Simulation summary

We ran HSEsol on MoCoRh₅Ga [Pmmm] and found that its volume is 13.0 Å³ per atom.
We ran PBEsol on SrCaCdAsSb [Cmc2₁] and found that its volume is 28.4 Å³ per atom.
We ran SG4 on In₂AlP₂As [P3̄m1] and found that its volume is 19.4 Å³ per atom.
We ran LDA on SnP3 [Pmm2] and found that its volume is 18.4 Å³ per atom. Measurements on SnP3 (R-3m) find a volume of 20.65 Å³/atom (diffraction).
When MgBiS₂I [C2/m] is calculated with LDA, the volume is 24.7 Å³ per atom.
We ran rVV10 on ZrVI₆ [P3̄1m] (remark: not the ground state) and found that its volume is 37.3 Å³ per atom.
We ran r²SCAN+D4 on CuZn2AlS4 [I-4] and found that its volume is 18.7 Å³ per atom.
When LaAuSe2 [C2/m] (-3% biaxial strain in the (001) plane) is calculated with r²SCAN+D3(BJ), the volume is 28.5 Å³ per atom.
We ran PBEsol+D3(BJ) on Ga2GeSe [I-42d] and found that its volume is 23.0 Å³ per atom.
We ran OFR2 on YSn [Cmcm] and found that its volume is 26.8 Å³ per atom.
When Ta3W2V [P4/mmm] is calculated with SevenNet-0 (machine-learned potential), the volume is 16.6 Å³ per atom.
We ran LAK on Ta₂W₂Cu [I4/mmm] and found that its volume is 16.5 Å³ per atom.
When Mg2Sc2Au3Zn [P-4m2] is calculated with SG4, the volume is 17.8 Å³ per atom.
We ran GFN1-xTB (tight binding) on ordered AlP₀.₄As₀.₆ [Cm] (under 6 GPa) and found that its volume is 20.0 Å³ per atom.
When In₂Al₂PAs₃ [P4̄m2] is calculated with PBEsol, the volume is 24.8 Å³ per atom.
When ordered Sc₀.₅Ga₀.₅N [Cm] (+1% [010] uniaxial strain) is calculated with HSE06, the volume is 12.5 Å³ per atom.